Calculated properties

Calculations on In2 O7 Ti2 [C2/m] with r²SCAN yield a maximum phonon frequency ω$_{max}$ at the Gamma point (no NAC) of 881 cm⁻¹, a scattering efficiency S of the strongest band at Raman shifts from 120 to 400 cm⁻¹ of 118.0 10⁻⁹ per cm and steradian, an area of the dominant Raman band in the 120–400 cm⁻¹ window normalised to the whole-spectrum area of 19 % and a total Raman dS/dΩ (non-LO modes, 120–400 cm⁻¹) of 433.1 10⁻⁹ per cm and steradian.
With r²SCAN, we obtain for a (112) slab of ZnGa$_{2}$S$_{4}$ (zinc gallium sulfide) [P-42m] an E$_{surf}$ of 0.61 J/m².
Calculations on defect chalcopyrite HgIn$_{2}$Te$_{4}$ with r²SCAN yield a bulk modulus K of 25 GPa. As measured, HgIn2Te4 (defect stannite, I-42m) has a bulk modulus of 29.9 GPa (single crystal, ultrasonic pulse superposition).
Calculations on K2 O11 Ta4 [R-3c] with r2SCANh yield an enthalpy of formation of -3.03 eV/atom.
With HSE06, we obtain for Mg1 Se1 Te1 Zn1 [R3m] a calculated smallest direct gap of 2.54 eV and a calculated E$_{g}$ (with SOC) of 2.25 eV.
Calculations on Na1 S3 Sc2 [C2/m] (spin-orbit: if heavy) with anisotropic Eliashberg theory in r2SCAN yield an anisotropic Migdal–Eliashberg critical temperature T$_{c}$ (r²SCAN, SOC-corrected where applicable) of 0.1 K.
With HSE06 with spin-orbit coupling, we obtain for Ag2 Cd1 S4 Si1 [Pc] a calculated energy gap of 2.56 eV. Measurements on Ag2 Cd1 S4 Si1 (Pmn21) find a band gap of 2.56 eV (powder, diffuse reflectance).
With r2SCAN+rVV10, we obtain for the Au1 O1 Y3 (120) surface [Pnma] a work function φ of 3.09 eV.
With Boltzmann equation in r2SCAN, we obtain for MgGeAs2 [I-42d] a ratio of coherence conductivity κ$_{c}$ to total lattice thermal conductivity κ$_{L}$ at 300 K (BTE with the r2SCAN functional) of 1.00 %, a lattice thermal conductivity anisotropy ratio κ$_{max}$/κ$_{min}$ at 300 K (BTE, r2SCAN) of 1.12, a 300 K lattice thermal conductivity (LTC) in the lowest-κ direction from r2SCAN Boltzmann transport calculations of 15.24 W/mK, a mean fractional phonon linewidth ⟨Γ/ω⟩ at T = 300 K from r²SCAN of 0.6 % and a κ$_{l}$,avg at T = 300 K (r²SCAN) of 15.85 W/mK.
Calculations on the Ag1 La3 O1 (010) surface [Cmcm] with r2SCAN+rVV10 yield an E$_{surf}$ of 0.93 J/m².
Calculations on C5 Hf5 Ti1 [C2/m] with r²SCAN yield a bulk modulus K of 217 GPa.
With r²SCAN, we obtain for Ge2 Hg1 Mg1 P4 [I-4] an enthalpy of formation of -0.21 eV/atom.
Calculations on Sm2MgPtO6 [P21/c] with r²SCAN yield a density of 8.59 g/cm^3 and a decomposition energy ΔE$_{d}$ (compound minus competing phases) of -21 meV/atom.
Calculations on La2(CN2)3 [R-3c] with HSE06 yield a V/N of 19.3 Å3/atom.
With HSE06+D3, we obtain for As4 Cd1 In4 Se1 [R3m] an enthalpy of formation of -0.36 eV/atom.
With HSE06, we obtain for Ba2 Mn1 O6 Te1 [Fm-3m] (remark: without scattering by spins) a κ$_{L}$ along a at 300 K (HSE06, BTE) of 5.05 W/mK, a HSE06-BTE κ$_{l}$ ∥ b at 300 K of 5.05 W/mK, a κ$_{L}$ along c at 300 K (HSE06, phonon BTE) of 5.05 W/mK, an average isotopically pure lattice thermal conductivity at 300 K (BTE, HSE06) of 5.08 W/mK and a lattice thermal conductivity along the most conductive direction at 300 K from the Boltzmann transport equation with HSE06 of 5.05 W/mK.
With r²SCAN, we obtain for Ge1 Si1 Zr1 [Cmcm] a spin polarization of the current (negative for minority spin) of 0.00 %, a minimum plasma energy ħω_p over all directions of 2.06 eV, a largest principal value of the plasma frequency tensor of 3.91 eV, an electron mean free path–resistivity product λρ_0 of 29.7 10⁻¹⁶ Ω m², a ρλ figure of merit along the optimum axis of 22.6 10⁻¹⁶ Ω m² and a resistivity scaling figure of merit ρ$_{0}$ × λ (worst axis) of 60.5 10⁻¹⁶ Ω m².
With r²SCAN, we obtain for Al1 B1 Cu2 Se4 [I-4] a phonon thermal conductivity κ$_{ph}$ in the direction where it is highest, from the Boltzmann equation with r2SCAN at 300 K of 5.37 W/mK.
Calculations on chalcopyrite copper indium selenide (temperature: 300) with Boltzmann equation in the hybrid HSE06 yield a HSE06-BTE ⟨κ$_{l}$⟩ at 300 K of 6.85 W/mK, a min. principal κ$_{L}$ (300 K, BTE, HSE06) of 6.64 W/mK, a HSE06 Boltzmann-transport lattice thermal conductivity anisotropy (highest/lowest direction) at 300 K of 1.09, a mean frequency-normalised phonon linewidth at 300 K from HSE06 Boltzmann transport of 3.12 % and a coherence (tunnelling) conductivity normalised to total κ$_{L}$ at 300 K (HSE06 + BTE) of 1.84 %. In experiments on it, the thermal conductivity is 3.7 W/(m K) (298 K).
Calculations on the 2H-LiNbSe$_{2}$ (0001) surface with r2SCAN+rVV10 (remark: may be polar) yield an E$_{surf}$ of 1.22 J/m².
Calculations on the Os2 Si2 Th1 (001) surface [I4/mmm] with r2SCAN+rVV10 yield a work function φ of 2.50 eV.
Calculations on TiOF [P4/mmm] with r2SCAN+rVV10 yield a plasma energy along the a direction of 5.68 eV, an ω$_{p}$,b of 5.68 eV, an ω$_{p}$ (E ∥ c) of 1.64 eV and a largest principal value of the plasma frequency tensor of 5.68 eV.
Calculations on Sb4 Sc5 Te1 [Immm] with r²SCAN yield a bulk modulus K of 70 GPa.
Calculations on the Ca4 In16 Ni3 (102) surface [P4/mmm] (NM calculation) with r²SCAN yield an E$_{surf}$ of 0.73 J/m².
With r²SCAN, we obtain for Ba1 Bi2 O6 [P-31m] a phonon thermal conductivity κ$_{ph}$ in the direction where it is highest, from the Boltzmann equation with r2SCAN at 300 K of 4.95 W/mK.
With r²SCAN, we obtain for Ni2AlSi3 [P-4m2] a bulk modulus K of 166 GPa.
Calculations on the (100) surface of CaRh3C [Pm-3m] with r²SCAN yield an E$_{surf}$ of 1.76 J/m².
With r²SCAN, we obtain for the Pb3 Zr5 (10-10) surface [P6$_{3}$/mcm] an E$_{surf}$ of 1.37 J/m².
With r²SCAN, we obtain for Sr2Cu3O4Cl2 [I4/mmm] an enthalpy of formation of -1.77 eV/atom.
Calculations on Ca1 Cu1 In1 Te3 [P1] with r2SCAN+rVV10 yield a calculated energy gap of 0.94 eV.
Calculations on Mg2Si [Fm-3m] with HSE06, on the structure from r2SCANh yield an ion-clamped dielectric constant from the HSE06 hybrid functional of 12.85. Experiment gives Mg2Si (Fm-3m) an electronic permittivity of 13.3.
Calculations on Tm2Mn2O7 [Fd-3m] with r²SCAN (remark: 4f moments left out) yield a net spin moment of 0.55 Bohr magnetons per atom. When it is measured, the saturation moment per atom is 0.8636 μB (powder, 5 K, magnetization versus field).